compound  symmetry  method  remark  result  experimental value
YNiTiS5  #8  r2SCAN+rVV10  the magnetic order is undecided  largest atomic moment 0.53 μB; magnetisation 0.03 T; size of the spin polarisation at Fermi level 20 %; lead of parallel spins over the best other order 0.0 meV per magnetic atom  -
CuFeO2  #119  DFT-HSE06  -  largest atomic moment 3.76 μB; magnetisation 0.00 T; lead of parallel spins over the best other order -228.4 meV per magnetic atom  CuFeO2 (delafossite, rhombohedral, R-3m): saturation moment per atom = 1.25 μB (powder, in a saturating field, 8 K, pulsed-field magnetization); CuFeO2 (R-3m): ordered moment = 4.4 μB (for Fe, by neutron diffraction)
Y2Ge  #46  DFT-r2SCAN  the magnetic order is undecided  largest atomic moment 0.19 μB; magnetisation 0.01 T; size of the spin polarisation at Fermi level 9 %; lead of parallel spins over the best other order 1 meV per magnetic atom  -
Co8BeAl5  #65  DFT-r2SCAN  the magnetic order is undecided  largest atomic moment 1.70 μB; magnetisation 0.00 T; size of the spin polarisation at Fermi level 0.00 %; lead of parallel spins over the best other order -3.6 meV per magnetic atom  -
Co6Ir  I4/mmm  DFT-r2SCAN  -  largest atomic moment 2.10 μB; magnetisation 1.75 T; size of the spin polarisation at Fermi level 59 %; lead of parallel spins over the best other order 52 meV per magnetic atom  -
Nb3MnC  Cmcm  DFT-r2SCAN  -  largest atomic moment 2.85 μB; magnetisation 0.00 T; size of the spin polarisation at Fermi level 0.00 %; lead of parallel spins over the best other order -146 meV per magnetic atom  -
AcMnN2  #59  DFT-r2SCAN  -  largest atomic moment 3.08 μB; magnetisation 0.00 T; size of the spin polarisation at Fermi level 0.00 %; lead of parallel spins over the best other order -68 meV per magnetic atom  -
WSeF2  #10  r2SCAN+U+rVV10  -  largest atomic moment 0.55 μB; magnetisation 0.00 T; lead of parallel spins over the best other order -232 meV per magnetic atom  -
BaTa3Zn5  #164  DFT-r2SCAN  the magnetic order is undecided  largest atomic moment 0.07 μB; magnetisation 0.02 T; size of the spin polarisation at Fermi level 6 %  -
YAg3PdO4  #1  DFT-r2SCAN  -  largest atomic moment 1.09 μB; magnetisation 0.00 T; size of the spin polarisation at Fermi level 0.00 %; lead of parallel spins over the best other order -8 meV per magnetic atom  -
Sr2Fe3PoO6  #42  DFT-r2SCAN  -  largest atomic moment 3.50 μB; magnetisation 0.00 T; lead of parallel spins over the best other order -445 meV per magnetic atom  -
MoMnCo2  #131  DFT-r2SCAN  -  largest atomic moment 3.23 μB; magnetisation 0.00 T; size of the spin polarisation at Fermi level 7 %; lead of parallel spins over the best other order -53 meV per magnetic atom  -
CuSc2O3(TeO3)  #61  r2SCAN+rVV10  -  largest atomic moment 0.63 μB; magnetisation 0.00 T; lead of parallel spins over the best other order -7 meV per magnetic atom  -
YMo2N3  #10  DFT-r2SCAN  -  largest atomic moment 0.44 μB; magnetisation 0.00 T; size of the spin polarisation at Fermi level 0.00 %; lead of parallel spins over the best other order -21 meV per magnetic atom  -
corrugated-layer LiFeO2  -  r2SCAN+U  -  largest atomic moment 3.90 μB; magnetisation 0.00 T; lead of parallel spins over the best other order -97 meV per magnetic atom  LiFeO2 (tetragonal, I41/amd): ordered moment = 4.5 μB (for Fe, 77 K)
Ba2Au(PO4)2  #12  DFT-r2SCAN  -  largest atomic moment 0.48 μB; magnetisation 0.00 T; lead of parallel spins over the best other order -44 meV per magnetic atom  -